Computed values

| compound | space group | case | functional | remark | result | experiment |
|---|---|---|---|---|---|---|
| copper rhodium oxide CuRhO₂ | #194 | - | hybrid DFT (HSE06) | - | κL along the highest-κL direction (BTE, HSE06, 300 K) 110.15 W/(m K) | - |
| Pt2GeO6 | Pnnm | temperature: 300 | hybrid DFT (HSE06) | - | κL along the highest-κL direction (BTE, HSE06, 300 K) 46.87 W/(m K); mean lattice contribution to the thermal conductivity at 300 K with all elements monoisotopic (Boltzmann equation, HSE06) 36.29 W/(m K); relative weight of the four-phonon channel in the scattering of phonons that carry heat, from HSE06-based Boltzmann transport at 300 K 12.1 %; thermal-conductivity-weighted median phonon mean free path at 300 K from HSE06 BTE calculations 71.5 nm; lattice thermal conductivity κa at 300 K (Boltzmann transport, HSE06 hybrid functional) 29.82 W/(m K); HSE06 phonon thermal conductivity in the b direction at 300 K from Boltzmann transport theory 29.82 W/(m K) | - |
| Cu₃PSe₃S | #8 | - | hybrid DFT (HSE06) | - | κL along the highest-κL direction (BTE, HSE06, 300 K) 2.31 W/(m K) | - |
| SrNi7Al6O18 | P-1 | temperature: 300 | hybrid DFT (HSE06) | without scattering by spins | κL along the highest-κL direction (BTE, HSE06, 300 K) 4.69 W/(m K); mean lattice contribution to the thermal conductivity at 300 K with all elements monoisotopic (Boltzmann equation, HSE06) 3.83 W/(m K); lattice thermal conductivity κa at 300 K (Boltzmann transport, HSE06 hybrid functional) 4.32 W/(m K); HSE06 phonon thermal conductivity in the b direction at 300 K from Boltzmann transport theory 3.94 W/(m K); phonon thermal conductivity along c at 300 K from Boltzmann transport calculations with the HSE06 hybrid functional 3.47 W/(m K) | - |
| MoBO₃ | #167 | temperature: 300 | hybrid DFT (HSE06) | without scattering by spins | κL along the highest-κL direction (BTE, HSE06, 300 K) 37.56 W/(m K); mean lattice contribution to the thermal conductivity at 300 K with all elements monoisotopic (Boltzmann equation, HSE06) 38.93 W/(m K); lattice thermal conductivity κa at 300 K (Boltzmann transport, HSE06 hybrid functional) 37.56 W/(m K); HSE06 phonon thermal conductivity in the b direction at 300 K from Boltzmann transport theory 37.56 W/(m K); phonon thermal conductivity along c at 300 K from Boltzmann transport calculations with the HSE06 hybrid functional 33.37 W/(m K) | - |
| CuAu-ordered GaAlN2 | P-4m2 | temperature: 300 | hybrid DFT (HSE06) | - | κL along the highest-κL direction (BTE, HSE06, 300 K) 161.80 W/(m K); mean lattice contribution to the thermal conductivity at 300 K with all elements monoisotopic (Boltzmann equation, HSE06) 158.62 W/(m K); relative weight of the four-phonon channel in the scattering of phonons that carry heat, from HSE06-based Boltzmann transport at 300 K 2.1 %; thermal-conductivity-weighted median phonon mean free path at 300 K from HSE06 BTE calculations 340.3 nm; lattice thermal conductivity κa at 300 K (Boltzmann transport, HSE06 hybrid functional) 161.80 W/(m K); HSE06 phonon thermal conductivity in the b direction at 300 K from Boltzmann transport theory 161.80 W/(m K) | - |
| α-magnesium silver antimonide | - | temperature: 300 | hybrid DFT (HSE06) | k-mesh untested | κL along the highest-κL direction (BTE, HSE06, 300 K) 0.58 W/(m K); mean lattice contribution to the thermal conductivity at 300 K with all elements monoisotopic (Boltzmann equation, HSE06) 0.56 W/(m K); lattice thermal conductivity κa at 300 K (Boltzmann transport, HSE06 hybrid functional) 0.55 W/(m K); HSE06 phonon thermal conductivity in the b direction at 300 K from Boltzmann transport theory 0.55 W/(m K); phonon thermal conductivity along c at 300 K from Boltzmann transport calculations with the HSE06 hybrid functional 0.58 W/(m K) | thermal conductivity = 0.85 W/(m K) (300 K, less the electrons' part, fit to measured lattice thermal conductivity) |
| Be₄PoTe₃ | #215 | temperature: 300 | hybrid DFT (HSE06) | - | κL along the highest-κL direction (BTE, HSE06, 300 K) 44.49 W/(m K); mean lattice contribution to the thermal conductivity at 300 K with all elements monoisotopic (Boltzmann equation, HSE06) 64.54 W/(m K); relative weight of the four-phonon channel in the scattering of phonons that carry heat, from HSE06-based Boltzmann transport at 300 K 8.6 %; thermal-conductivity-weighted median phonon mean free path at 300 K from HSE06 BTE calculations 172.9 nm; lattice thermal conductivity κa at 300 K (Boltzmann transport, HSE06 hybrid functional) 44.49 W/(m K); HSE06 phonon thermal conductivity in the b direction at 300 K from Boltzmann transport theory 44.49 W/(m K) | - |